Compound & Space group & System & Theory & Remark & Result & experiment \\
\hline
nitratine (NaNO₃) & - & germanium substitutional on nitrogen (Ge_N), substituted fraction x = 1/6 & DFT (r2SCAN) & - & substitution energy -0.28 eV & - \\
LaNiC₂ & - & thin (010)-oriented layer, approximately 9 Å thick, indexed in the ordered unit cell, with Si on the outermost C sites & DFT (PBE) & - & density of states within about 0.2 eV of the Fermi level 0.585 states/eV per atom; spin polarisation near the Fermi level -1.87 %; largest spin moment on one atom 0.063 μB & - \\
(110) MgWO₄ surface & I4₁/amd & 4.8 Å thick film & PBE0@PBE & - & calculated smallest direct gap 5.965 eV & bulk MgWO4 (wolframite, monoclinic, P2/c): band gap = 4.06 eV \\
HgMgS₂ & P3m1 & neutral sulfur monovacancy (V_S) (next to 3 Hg and 1 Mg), 36-atom cell, chemical potentials of the pure elements & MACE-MPA-0 (machine-learned potential) & - & formation energy 1.53 eV & - \\
CaGeSi & Cm & Ga substituting for Si, 1 in 12 & DFT (PBE) & - & lattice constant a 6.831 Å; lattice constant b 3.944 Å; lattice constant c 5.730 Å; mean distance from the doped site to its 3 nearest neighbours 2.572 Å; change in volume per atom 0.742 % & - \\
LiAlO2 & P41212 & (001) surface, 7.8 Å film & DFT (PBEsol) & - & surface energy 1.74 J/m2 & - \\
NaSr2LaTi4O12 & P-42m & - & r2SCAN+rVV10 & - & formation energy -3.45 eV/atom & - \\
Hf₅S₆Se₄ & P3m1 & bismuth substitutional on hafnium (Bi_Hf) (site 4 of 5), substituted fraction x = 1/15 & PBE+D3(BJ) & - & substitution energy 4.65 eV & - \\
(001) beta-Co surface & - & 14.0 Å thick film & vdW-DF-cx & doubtful: it includes the strain energy of another functional's geometry & surface energy 3.30 J/m2 & Co (Fm-3m): mean surface energy = 1.95 J/m² (solid-vapour, near melting point) \\
Hf₂GeSiO₈ & I4̄ & nitrogen substitutional on oxygen (N_O) (next to 1 Ge), N doping level: 6.25% & DFT (PBE) & - & calculated widest gap near the Fermi level 2.848 eV; calculated gap between filled and empty levels 1.165 eV & - \\
Al₃In₅Ga₂As₄Sb₆ & Pm & - & DFT (r2SCAN) & - & formation energy -0.30 eV/atom & - \\
ZrSSe & P3m1 & sheet, 1 layer & PBE+D3(BJ) & - & calculated band gap 0.62 eV & bulk ZrSSe (alloy, P-3m1): band gap = 1.32 eV (optical absorption) \\